Calculated properties

Compound, Space group, System, Functional, Remark, Result, measured
zinc blende aluminum arsenide, "F-43m, cubic", "(110) slab, 12.2 Å film", r²SCAN+rVV10, doubtful: it includes the strain energy of another functional's geometry, surface energy 0.98 J/m², -
Cu2GaInO4, "P-3m1, trigonal", "neutral gallium-on-copper antisite defect, 32-atom cell", DFT-PBEsol, -, average outward breathing displacement of the defect's nearest neighbours 0.024 Å; max. displacement of host atoms 0.073 Å, -
SnGeSiN4, P21/m, -, PBE+D3(BJ), -, calculated bandgap energy 1.85 eV, -
Na2TiWO6, R3, -, HSEsol, -, calculated bandgap energy 3.44 eV, -
rock salt zirconium nitride, -, -, DFT-r2SCAN, doubtful: it includes the strain energy of another functional's geometry, formation energy per atom -1.95 eV per atom, "formation enthalpy -365.3 kJ/mol (298 K, NIST-JANAF thermochemical tables)"
lanthanum dicarbide (LaC2), -, "slab model of the (001) surface, about 13 Å thick, with Si for the outermost C", PBE+D3(BJ), -, density of states within about 0.2 eV of the Fermi energy 0.362 states/eV per atom, -
S3Sb4Se3, "P2/m, monoclinic", -, PET-OMat-S+D3(BJ) (machine-learned potential), -, V/N 25.2 A^3/atom, -
Ge2Sb2Se5, Cm, "(010) surface, 11.2 Å film", DFT (LDA), -, surface energy 0.27 J/m², -